Simulation summary

Calculations on OsSb2 in Pnnm (on the r2SCAN structure) with QSGW with the vertex yield a calculated band gap of 0.52 eV. When OsSb2 (Pnnm) is measured, the band gap is 0.2 eV.

With PBE+D3, we obtain for geikielite (MgTiO3) in R-3 (remark: without LO-TO splitting) a highest zone-center phonon of 705 cm⁻¹. In experiments on it, the highest zone-centre phonon is 714 cm⁻¹ (powder, 293 K, Raman spectroscopy).

Calculations on vacancy-ordered double perovskite Rb2TeBr6 in Fm-3m with PBE yield a volume of 38.0 Å³ per atom.

Calculations on Pd2MnSn in Fm-3m with PET-OMATPES (a learned potential that was trained on r2SCAN), at its own relaxed structure and not DFT's yield a formation energy of -0.57 eV per atom.

Calculations on V2GeC MAX phase with r2SCAN+D3 yield a magnetic moment of 0.00 μB per atom.

Calculations on Ag2VI3O11 in Pbca with revPBE yield a formation energy of -0.53 eV per atom.

With HSEsol, we obtain for tiemannite (HgSe) a TO phonon at Γ of 128 cm⁻¹. In the lab, it shows a zone-centre TO phonon of 121 cm⁻¹ (cubic).

Calculations on inverse spinel CuFe2O4 in Imma with HSE06+D3 (remark: D3 may have made this false) yield a calculated least direct gap of 2.59 eV.

With DD-RSH-CAM with spin-orbit coupling, we obtain for alpha-K2Hg3Sn2S8 (r2SCAN+rVV10 optimized structure) a calculated least direct gap of 3.56 eV.

Calculations on EuCdGeS4 in Ama2 with revPBE+D3 yield a spin moment of Eu of 6.74 μB.

With r2SCAN+rVV10, we obtain for ZnMoO4 in P-1 a formation energy of -1.99 eV per atom. In the lab, it shows a formation enthalpy of -1139.7 kJ/mol.

Calculations on fluorite-type SrCl2 with PET-OMATPES (a learned potential that was trained on r2SCAN), at its own relaxed structure and not DFT's yield a volume of 28.6 Å³ per atom. As measured, it has a volume of 28.23 Å³/atom (diffraction).

With an optimally tuned hybrid, we obtain for orthorhombic CaSiN2 (structure relaxed at the r²SCAN level) a calculated band gap of 5.34 eV. In the lab, CaSiN2 (Pbca) shows an optical gap of 4.16 eV (orthorhombic, powder, diffuse reflection spectrum).

Calculations on c-In2O3 with RPBE (remark: of the electrons alone, at long wavelengths) yield a refractive index of 2.25 and a birefringence of 0.000. Experimentally, In2O3 (Ia-3) has a refractive index of 2.093 (cubic, at 589 nm).

Calculations on Nd2Te3 in Pnma with revTPSS yield a lattice constant a of 12.308 Å, a lattice constant b of 4.402 Å and a lattice constant c of 11.864 Å. As measured, it has a = 12.186, b = 4.387, c = 11.869 Å (153 K, diffraction, on the paper's own axes).

With revPBE+D3, we obtain for monoclinic WO3 in P21/c (remark: D3 may have made this false) a calculated band gap of 1.62 eV. When WO3 (P21/c) is measured, the band gap is 2.7 eV (indirect).